formula & symmetry & theory & bulk modulus B$_0$ [GPa] & measured \\
\hline
Na2MgF4 & I4/mmm & DFT-PBEsol & 59 & - \\
ordered Hg$_{0.5}$Zn$_{0.5}$S & P3m1 & DFT-PBE & 57 & - \\
Mo & Im-3m & DFT-PBEsol & 282 & bulk modulus = 273 GPa (bcc, 298 K) \\
La$_3$LuO$_6$ & R-3 & SevenNet-0 (machine-learned potential) & 118 & - \\
GaSc$_2$N$_3$ & I4/mmm & PET-MAD-S 1.6 (machine-learned potential) & 199 & - \\
ScYAlN3 & P3m1 & MACE-MPA-0+D3(BJ) (machine-learned potential) & 193 & - \\
BaMg$_2$Sb$_2$ & P-3m1 & MACE-MPA-0 (machine-learned potential) & 39 & - \\
NbPtNi & Imm2 & DFT (LDA) & 267 & - \\
Na$_2$NiF$_6$ & Fm-3m & CHGNet 0.3.0 (machine-learned potential) & 37 & - \\
CdI2-type HfS$_2$ & - & PBE+D3(BJ) & 40 & bulk modulus = 31.9 GPa \\
MgYAuSn & F-43m & PET-OMat-S (machine-learned potential) & 66 & - \\
ZrNb$_3$Si$_4$ & Pm & PET-OMat-S (machine-learned potential) & 173 & - \\
InGaAsN & I212121 & SevenNet-l3i5 (machine-learned potential) & 72 & - \\
TiVW2N2 & C2221 & PET-OMat-S (machine-learned potential) & 212 & - \\
ordered Ta$_{0.5}$Nb$_{0.5}$ & Cmmm & DFT-r2SCAN & 188 & - \\
FeCoNi & P3m1 & MEAM (force field) & 200 & FeCoNi (alloy, Fm-3m): bulk modulus = 177 GPa (from single-crystal sound velocities) \\